Simulation summary

According to PBE0@PBE, orthorhombic ZrSi₂O₆ [C222] has a calculated direct band gap of 7.722 eV.
According to LDA, orthorhombic Sn₄S₃Se [Imm2] (uniaxial strain ∥ [100]: -1%) (remark: doubtful: the gap is so narrow that the bands may be crossed or inverted) has a calculated direct band gap of 0.386 eV. When SnS0.75Se0.25 (alloy, orthorhombic, Pnma) is measured, the smallest direct gap is 1.2 eV (film, UV-Vis transmission).
At the PBE+D3(BJ) level, rhombohedral Cd₂SSe [R3m] shows a calculated direct band gap of 0.668 eV.
According to HSE06, cubic calcium titanate has a calculated direct band gap of 3.760 eV. Measurements on CaTiO3 (orthorhombic perovskite, Pnma) find a smallest direct gap of 3.5 eV (Gamma-Gamma, approximate).